Simulation summary

DFT-PBEsol run on Hf3ZrGe4Sb4 in I4mm, at 1 GPa finished: computed band gap Eg = 0.00 eV
DFT-HSE06 run on V6WO12 in R-3 (remark: doubtful) finished: computed band gap Eg = 1.82 eV
HSE03+SOC run on tetragonal WHfGe2Si2 in P4mm, same cell size and shape as NbWGe2Si2 finished: computed band gap Eg = 0.00 eV
optB86b-vdW run on rhombohedral ScSbCr2O6 in R3 (remark: not the ground state) finished: largest single-site spin moment (m_max) = 2.772 μ_B
DFT-r2SCAN run on tetragonal In2GeS in I-42d finished: electron band mass = 0.03 m_0
DFT-r2SCAN run on hcp gold in P63/mmc, +0.5% [11-20] uniaxial strain finished: density of states within about 0.2 eV of the Fermi energy = 0.279 states/eV per atom, average Fermi velocity = 13.98 10⁵ m/s
DFT (LDA) run on hexagonal Y3IrNi2Al3 intermetallic in P-62m, same cell size and shape as Y3IrPd2Al3 finished: density of states within about 0.2 eV of the Fermi energy = 0.786 states/eV per atom
DFT-PBEsol run on PbGeSi8 in R3m finished: density of states within about 0.2 eV of the Fermi energy = 0.125 states/eV per atom, Voigt–Reuss–Hill shear modulus = 42.23 GPa, VRH-averaged elastic modulus E = 107.5 GPa, elastic tensor component C11 = 140.5 GPa, elastic tensor component C12 = 52.21 GPa, elastic tensor component C13 = 42.88 GPa
DFT-r2SCAN run on tetragonal TiNbCuAl5 intermetallic in P4/mmm finished: atomic volume = 15.5 Å^3/atom
DFT-r2SCAN run on Sn4SSe2Te in P4/mmm finished: crystal density = 5.890 g/cm^3, average nearest-neighbor distance = 2.949 angstrom, lattice constant a = 4.301 angstrom, c-axis length = 12.08 angstrom, mean Sn-site bond distance (CN = 6) = 3.035 angstrom
DFT-r2SCAN run on tetragonal TaNO in I41md (remark: without LO-TO splitting) finished: top zone-centre optical mode = 793 1/cm [measured: TaNO (P21/c): highest zone-centre phonon 835 cm⁻¹ (powder, Raman at ambient conditions)]
DD-RSH-CAM run on triclinic Ag2BeGeTe3Se in P1, (001) biaxial strain, ε = +1.5% finished: computed direct band gap = 1.387 eV
DFT-PBEsol run on monoclinic cesium scandium gallium telluride (Cs2ScGaTe4) in C2 finished: static dielectric constant = 9.0
DFT-PBEsol run on rhombohedral Mg3N2 (magnesium nitride) in R-3c, pressurized to 16 GPa (remark: without LO-TO splitting) finished: top zone-centre optical mode = 659 1/cm
DFT-PBEsol run on cubic BeO2 (beryllium peroxide) in Pa-3, (001) biaxial strain, ε = +1% finished: lowest ω_opt(Γ) (< 0 if imaginary) = 324.4 1/cm, ε∞ (isotropic average) = 3.805, static refractive index n(0) averaged over directions = 1.951
DFT-HSE06 run on cubic CaMgAgY intermetallic in F-43m, +2.4% [110] uniaxial strain finished: lowest ω_opt(Γ) (< 0 if imaginary) = 59.18 1/cm
DFT (LDA) run on tetragonal niobium tungsten vanadium germanide (NbWV2Ge2) in P4mm finished: computed band gap Eg = 0.00 eV
MS0 run on monoclinic InScCl4Br2 in C2 finished: electron band mass = 1.21 m_0
rVV10 run on Sb2Se2Te in R-3m, -1% uniaxial strain along [11-20] (remark: without LO-TO splitting) finished: top zone-centre optical mode = 180 1/cm
DFT-HSE06 run on rhombohedral lead mercury zinc sulfide (PbHg2ZnS4) in R3m, same cell size and shape as CdHg2ZnS4 finished: computed direct band gap = 1.709 eV
PET-OMat-S (machine-learned potential) run on Al3P2As in Imm2 (remark: without LO-TO splitting) finished: top zone-centre optical mode = 424 1/cm
rev-vdW-DF2 run on monoclinic ordered CaHf0.5Zr0.5Sb2 in P2/m finished: heat of formation = -0.81 eV/atom
DFT-PBEsol run on Sr2Nb2O7 in C2/m finished: K0 = 84 GPa
DFT-PBEsol run on L12 ScIr3 in Pm-3m finished: electron-phonon coupling strength λ = 0.811, electron MFP at room temperature = 4.013 nm